Ba3RhC3N3 [P63/m], at 2 GPa by r²SCAN => unit-cell edge length a 9.161 Å, c-axis lattice parameter 5.742 Å, theoretical density 4.718 g/cm^3, average nearest-neighbour interatomic distance 1.742 Å, shortest C nearest-neighbour distance 1.230 Å, largest C–ligand distance in the first coordination shell 1.230 Å; vs experiment: Ba3RhC3N3 (P63/m) at ambient pressure: a = 9.233, c = 5.816 Å (293 K, synchrotron powder diffraction)
low-temperature monoclinic BaBiO3 [P21/c], +3% biaxial strain in the (001) plane by r²SCAN => unit-cell edge length a 6.388 Å, unit-cell edge length b 6.347 Å, c-axis lattice parameter 10.65 Å, theoretical density 7.569 g/cm^3, average nearest-neighbour interatomic distance 2.282 Å, shortest Bi nearest-neighbour distance 2.112 Å; vs experiment: unstrained BaBiO3 (orthorhombic): density = 7.88 g/cm³
double perovskite La2MgGeO6, under biaxial strain of -3% in the (0001) plane by HSE06 => unit-cell edge length a 5.349 Å, c-axis lattice parameter 13.54 Å, theoretical density 6.990 g/cm^3, average nearest-neighbour interatomic distance 1.986 Å, shortest La nearest-neighbour distance 2.401 Å, largest La–ligand distance in the first coordination shell 2.401 Å
orthorhombic Hf2SSeTe2 [Pmm2], at a pressure of 0.5 GPa by r²SCAN => unit-cell edge length a 3.812 Å, unit-cell edge length b 12.19 Å, c-axis lattice parameter 7.421 Å, theoretical density 6.966 g/cm^3, average nearest-neighbour interatomic distance 2.618 Å, shortest Se nearest-neighbour distance 2.513 Å
trigonal Hg5MgSeTe5 [P3m1], uniaxially strained by -0.75% along [1-100] by r²SCAN => unit-cell edge length a 4.565 Å, c-axis lattice parameter 22.46 Å, theoretical density 7.103 g/cm^3, average nearest-neighbour interatomic distance 2.794 Å, shortest Mg nearest-neighbour distance 2.695 Å, largest Mg–ligand distance in the first coordination shell 2.812 Å
Nb3SnS5Se3 [P3m1], at 1 GPa by r²SCAN+rVV10 => unit-cell edge length a 3.500 Å, c-axis lattice parameter 23.70 Å, theoretical density 5.248 g/cm^3, average nearest-neighbour interatomic distance 2.538 Å, shortest S nearest-neighbour distance 2.487 Å, largest S–ligand distance in the first coordination shell 2.499 Å
orthorhombic NiCoFe5Mn [Immm], under biaxial strain of +3% in the (001) plane by GGA-PBEsol => unit-cell edge length a 5.716 Å, unit-cell edge length b 5.791 Å, c-axis lattice parameter 5.429 Å, theoretical density 8.350 g/cm^3, average nearest-neighbour interatomic distance 2.445 Å, shortest Fe nearest-neighbour distance 2.445 Å
orthorhombic PtZrGe [Pnma], under biaxial strain of -0.5% in the (001) plane by r²SCAN => unit-cell edge length a 6.660 Å, unit-cell edge length b 3.968 Å, c-axis lattice parameter 7.727 Å, theoretical density 11.67 g/cm^3, average nearest-neighbour interatomic distance 2.615 Å, shortest Ge nearest-neighbour distance 2.535 Å; vs experiment: PtZrGe (Pnma): a = 6.658, b = 3.975, c = 7.665 Å (295 K, diffraction, on the paper's own axes)
rhombohedral Ti3WZrC5 [R3m] by r²SCAN => unit-cell edge length a 3.120 Å, c-axis lattice parameter 38.30 Å, theoretical density 7.385 g/cm^3, average nearest-neighbour interatomic distance 2.191 Å
RuO4 [C2/c], -1% biaxial strain in the (100) plane by r²SCAN+D3(BJ) => unit-cell edge length a 9.168 Å, unit-cell edge length b 4.264 Å, c-axis lattice parameter 8.188 Å, theoretical density 3.822 g/cm^3, average nearest-neighbour interatomic distance 1.688 Å, shortest Ru nearest-neighbour distance 1.688 Å; vs experiment: unstrained RuO4 (monoclinic, C2/c): density = 3.29 g/cm³ (relative density)
DyPtSb [I-4m2], at 6 GPa by GGA-PBEsol => unit-cell edge length a 4.542 Å, c-axis lattice parameter 6.445 Å, theoretical density 11.97 g/cm^3, average nearest-neighbour interatomic distance 2.784 Å, shortest Dy nearest-neighbour distance 2.784 Å, largest Dy–ligand distance in the first coordination shell 2.784 Å
trigonal Sn2GaAlBa2H2 [P3m1] by r²SCAN => unit-cell edge length a 4.578 Å, c-axis lattice parameter 21.48 Å, theoretical density 5.204 g/cm^3, average nearest-neighbour interatomic distance 2.214 Å